When InSb3Sn2 (space group Cmcm, No. 63) is calculated with HLE17, the computed band-gap energy is 0.00 eV.

When CS2 (space group P42/mnm, No. 136) (at 0.5 GPa) is calculated with PBEsol+D3(BJ), the V/N is 22.1 A^3/atom.

We ran r²SCAN50 on chalcopyrite AgGaSe2 (space group I-42d, No. 122) (+2.25% shear strain between [001] and [110]) and found that its computed band-gap energy is 3.87 eV. As measured, unstrained AgGaSe2 (I-42d) has a band gap of 1.79 eV (single crystal, 80 K, optical absorption edge).

We ran PBEsol on Ag2AsCs4Sb (space group Amm2, No. 38) and found that its heat of formation is -0.37 eV/atom.

We ran PBEsol on Hf2O5Ti (space group Cmc21, No. 36) (at 2 GPa) (remark: doubtful: the cell's symmetry or starting geometry may have kept it from a lower structure) and found that its average DOS within approximately ±0.4 eV of the Fermi level is 0.392 states/eV per atom, its spin polarization near the Fermi level is 36.43 % and its largest on-site spin moment is 1.078 μB.

We ran PBEsol on Ti4CoSe8 (space group C2/m) and found that its V/N is 18.7 A^3/atom.

When Cs2PbHfSe4 (space group P2/m) is calculated with PBEsol, the S-wave velocity of the polycrystalline material is 1.837 km/s and the Debye characteristic temperature from elastic data is 193.2 K.

When ScGaMgO4 (space group R3m) is calculated with MACE-MPA-0 (machine-learned potential), the G_VRH is 63.46 GPa, the VRH Young's modulus is 167.3 GPa, the stiffness matrix element C11 is 241.7 GPa, the stiffness matrix element C12 is 124.1 GPa, the stiffness matrix element C13 is 104.9 GPa and the stiffness matrix element C33 is 229.9 GPa.

We ran BEEF-vdW on PtS8Sn2Ti (space group P2/m, No. 10) and found that its hole eff. mass (directional harmonic avg.) is 0.898 mₑ.

When AgInPd2Sc4 (space group R-3m, No. 166) (-1% biaxial strain in the (11-20) plane) is calculated with r2SCAN, the V/N is 19.3 A^3/atom.

When PdSe2Zr6 (space group P-62m, No. 189) (at 10 GPa) is calculated with r²SCAN+SOC, the average DOS within approximately ±0.2 eV of the Fermi level is 0.485 states/eV per atom.

When CoPt5Zn4 (space group P4/mmm, No. 123) is calculated with r²SCAN+rVV10, the heat of formation is -0.52 eV/atom.

We ran r2SCAN on AlLuPd (space group Pnma, No. 62) (+3% uniaxial strain along [001], other dimensions held) and found that its average DOS within approximately ±0.4 eV of the Fermi level is 0.437 states/eV per atom, its total energy per atom referenced to zero strain is 7.433 meV atom⁻¹ and its uniaxial stress σ (positive in tension) is 4.110 GPa.

When AlTi5Zn2 (space group I4/mmm, No. 139) is calculated with r²SCAN+SOC, the average DOS within approximately ±0.2 eV of the Fermi level is 0.985 states/eV per atom.

We ran SOGGA on Ag4Au5Sb (space group P3m1, No. 156) (at 16 GPa) and found that its V/N is 17.6 A^3/atom.

When LuOPZn (space group R-3m, No. 166) (-1.2% uniaxial strain along [0001]) is calculated with r2SCAN, the V/N is 15.7 A^3/atom.